First-principles data

r2SCAN+rVV10 predicts that Ag₃AuIn₂Ga₂Te₈ (P2) has a rigidity modulus of 16 GPa and an E-modulus of 43 GPa.
linear response in r2SCAN predicts that ScC (Pmmn) has an electron-phonon mass enhancement parameter λ at the r2SCAN level of 0.56.
r²SCAN predicts that a (01-11) slab of Lu₂O₂Te (P-3m1) has a surface energy γ of 0.49 J/m².
r²SCAN predicts that PdAu₃Be₄ (Im-3m) has a volume per atom of 12.4 Å3/atom.
HSE06+D3 predicts that SO₂Cl₂ (Fdd2) has a calculated minimum direct band gap of 5.76 eV, a mass per unit volume of 2.08 g cm⁻³ and an energy relative to the most stable decomposition products of -82 meV/atom.
r²SCAN gives ScTiN₂ (C2/m) an E_form of -2.05 eV atom⁻¹.
r2SCAN+rVV10 predicts that LaAsSe (Pnma) has a mass per unit volume of 6.36 g cm⁻³, an energy relative to the most stable decomposition products of 13 meV/atom, a cohesive energy of the solid of 5.13 eV atom⁻¹ and an electronic density of states at the Fermi level N(EF) of 0.00 per eV per atom.
r²SCAN gives BaBeSiSe₄ (Ama2) a B0 of 36 GPa.
r²SCAN gives Ac₃AsSe₂ (Immm) an intrinsic resistivity at 300 K of 19.6 μΩ·cm.
r²SCAN gives a (100) slab of RuOs₃Si₄ (Im-3m) a work function Φ of 4.62 eV.
r²SCAN predicts that Ta₇O₁₆(BO₃) (Pm) has a rigidity modulus of 72 GPa and an E-modulus of 187 GPa.
r2SCAN+rVV10 predicts that the (11-21) surface of Rh3Ge2Sb (P6/mmm) has a work function Φ of 4.74 eV.
r²SCAN gives wurtzite BAs (P63mc) an E_form of -0.09 eV atom⁻¹.
r2SCAN+U predicts that LiPdCrO₄ (P4₁22) has a magnetic moment of 0.00 Bohr magnetons per atom.
r²SCAN predicts that YC₇ (C2/m) has a magnetic moment of 0.00 Bohr magnetons per atom.
Boltzmann equation in PET-MAD, on a structure that the potential relaxed and DFT didn't gives Cu₂AgP₆ (P2₁/c) (temperature: 300) a wave-like tunneling fraction of κL at room temperature from the Boltzmann transport equation with a machine learning potential of 35.00 %, a fraction of the scattering of heat-carrying phonons arising from four-phonon (4ph) processes at room temperature in a Boltzmann transport calculation with a machine learning interatomic potential (MLIP) of 19.0 %, a cutoff MFP giving half of the total lattice thermal conductivity at room temperature by the BTE with a machine-learned force field of 3.8 nm, a κ_lat (a axis, 300 K, MLIP-BTE) of 0.75 W/(m K), a lattice thermal conductivity along the b axis at room temperature from the Boltzmann transport equation with a machine-learning potential of 0.71 W/(m K) and a MLIP-based BTE lattice thermal conductivity along c at room temperature of 0.81 W/(m K).
HSE06 with spin-orbit coupling predicts that BiScO₃ (R3c) has an overall proportion of CBM spin polarization along one axis from HSE06 of 90 %, a valley splitting at the valence band maximum (HSE06) of 13 meV and a HSE06 lowest direct band gap minus fundamental band gap, both including spin–orbit coupling of 0.06 eV.
PBEsol, with HSE06's band energies gives Cd₂ZnSe₂S (Cmc2₁) a relative contribution of acoustic phonons to the resistivity for conduction electrons, to the nearest 5 per cent of 0.00 %, a momentum relaxation time τm of electrons of 53 fs, an electron mobility along the highest-mobility axis (full matrix elements) of 640 cm²/Vs, an n-type Seebeck coefficient magnitude predicted by that model for 10¹⁸ carriers/cm³ of 220 μV/K, a conduction-band density-of-states mass from the HSE06 band structure of 0.14 m_e and a weighted electron mobility μ(m*_DOS/me)^(3/2) of 33 cm²/Vs.
GGA-PBEsol gives Zn₃BeB₆O₁₃ (R3m) a calculated minimum direct band gap of 3.89 eV.
Boltzmann equation in the hybrid HSE06 predicts that MgAl₂SiO₆ (R3) (temperature: 300, grain: 20) has a direction-averaged lattice thermal conductivity κ_lat at room temperature from the HSE06 phonon BTE of 22.51 W/(m K), a κL along the lowest-κ direction at room temperature (HSE06, BTE) of 21.43 W/(m K), a ratio of κL along the most conductive direction to that along the least conductive at room temperature (Boltzmann transport, HSE06) of 1.15, an average phonon linewidth-to-frequency ratio at room temperature from the Boltzmann transport equation with HSE06 of 0.91 %, a wave-like tunneling fraction of κL at room temperature from the Boltzmann transport equation with HSE06 of 2.02 % and an average lattice thermal conductivity at room temperature for a grain size of 20 nm (HSE06) of 7.8 W/(m K).
r²SCAN gives La₃TaO₇ (Pnma) (temperature: 300) a r2SCAN BTE lattice thermal conductivity along c at room temperature of 1.43 W/(m K).
HSE06, with r2SCAN's spin-orbit correction gives TiNBr (P4/nmm) (wavelength: 850, thickness: 1500, diameter: 30, bias: 3, gap: HSE06, bands: hse06) a calculated band gap energy Eg of the photodiode material of 1.42 eV.
Experimentally, SrCr2O4 (Pmmn) has a volume of 12.51 Å³/atom (diffraction). r²SCAN gives SrCr2O4 (Pnma) a volume per atom of 10.9 Å3/atom.
r²SCAN predicts that the (001) surface of Ag2ZnIn7 (I4/mmm) has a surface energy γ of 0.46 J/m².